DFT results

DFT-PBEsol run on Nb1 O5 Sb1 (P4/nmm, no. 129) finished: formation enthalpy = -1.93 eV per atom
MACE-MPA-0 (machine-learned potential) run on Bi1 S1 (P-3m1, no. 164) (remark: doubtful: it includes the strain energy of another functional's geometry) finished: formation enthalpy = -0.29 eV per atom
DFT (LDA) run on Fe1 Mn1 Ni9 Pt1 (P4mm, no. 99) (remark: doubtful: it includes the strain energy of another functional's geometry) finished: formation enthalpy = -0.03 eV per atom
DFT-PBEsol run on Al3 Pt5 (Cmmm, no. 65) finished: formation enthalpy = -0.92 eV per atom [measured: Al3 Pt5 (Pbam): formation enthalpy -704 kJ/mol (quoted from the de Boer and Pretorius compilations)]
DFT-HSE06 run on Ga3 Zr2 (Cmcm, no. 63) finished: formation enthalpy = -0.63 eV per atom
DFT-HSE06 run on Se2 Sn1 Te2 Zr1 (P-3m1, no. 164) (remark: doubtful: it includes the strain energy of another functional's geometry) finished: formation enthalpy = -0.76 eV per atom
r2SCAN+D3(BJ) run on Br1 C3 F3 N2 S3 (P2_1/m, no. 11) finished: formation enthalpy = -0.38 eV per atom
vdW-DF2 run on As2 Bi6 Ge3 Sb1 (C2/m, no. 12) finished: formation enthalpy = 0.19 eV per atom
optPBE-vdW run on Ag5 Pt1 (C2/m, no. 12) finished: formation enthalpy = -0.01 eV per atom
DFT-PBEsol run on Al1 Mn8 Ti3 (P3m1, no. 156) finished: formation enthalpy = -0.34 eV per atom
OFR2 run on Ni2 Sc1 Ti1 (P4/mmm, no. 123) finished: formation enthalpy = -0.44 eV per atom
SCAN+rVV10 run on C4H6Se (C2/c, no. 15) finished: formation enthalpy = 0.07 eV per atom